Simulation summary

CdZnInSbTe2 (Cc); r²SCAN+rVV10; atomic volume: 32.5 Å^3/atom
Cd5Te4S (R3m); r2SCAN; atomic volume: 33.1 Å^3/atom
In3As2P (P3m1); r²SCAN+rVV10; atomic volume: 27.2 Å^3/atom
AgMnSe2 (Cm); r2SCAN; atomic volume: 21.7 Å^3/atom
In6Ga2SeS7 (Pm); r²SCAN+rVV10; atomic volume: 23.4 Å^3/atom
half-Heusler MnPtSb; r2SCAN; atomic volume: 20.0 Å^3/atom; vs expt.: volume 19.81 Å³/atom (diffraction)
AlSnF5 (P212121); r2SCAN; atomic volume: 13.4 Å^3/atom
PbAs2Te4 (Pnma); r²SCAN+rVV10; atomic volume: 30.4 Å^3/atom
NaNi3O6 (C2/m); r²SCAN+U; atomic volume: 11.5 Å^3/atom
Na2Ba3Zr(PO4)4 (P-3); r2SCAN; atomic volume: 15.3 Å^3/atom
MgMnSn (Pnma); r2SCAN; atomic volume: 21.3 Å^3/atom
MgAl2SnS5 (P-3m1); r²SCAN+rVV10; atomic volume: 21.9 Å^3/atom
Ho3Sc2Al4 (P63/mcm); r2SCAN; atomic volume: 22.8 Å^3/atom
Os2Ga5Al (Cmm2); r2SCAN; atomic volume: 17.8 Å^3/atom
LiMgPtAuSb2 (Pmm2); r²SCAN+rVV10; atomic volume: 20.7 Å^3/atom
ScTi3N4 (Pm-3m); PBEsol; atomic volume: 9.7 Å^3/atom
NdPt3B (P4mm); r2SCAN; atomic volume: 16.4 Å^3/atom; vs expt.: volume 16.06 Å³/atom (diffraction)
Re3CoOs (Cmcm); r2SCAN; atomic volume: 13.8 Å^3/atom
DyScHfRu3 (P4mm); PBEsol; atomic volume: 17.0 Å^3/atom
NaSnN (R3m); HSE06+D3; atomic volume: 16.5 Å^3/atom; vs expt.: NaSnN (P63mc): volume 17.44 Å³/atom (220 K, diffraction)
Ti2Sn8O5 (P21); r2SCAN; atomic volume: 23.6 Å^3/atom
AcB4 (P4/mbm); r2SCAN; atomic volume: 12.0 Å^3/atom
Hg8Mo3O13 (P2/c); r²SCAN+rVV10; atomic volume: 16.8 Å^3/atom
Na2MgCdP2 (P3m1); r2SCAN; atomic volume: 20.0 Å^3/atom